We ran a hybrid's calculation of manganese's light (HSE06 ΔSCF on r2SCAN+U's structure, scaled to measurement) on Ca2SiB2O7 (P-42_1m, No. 113) (ion: Mn2+) and found that its Mn²⁺ emission energy is 2.13 eV.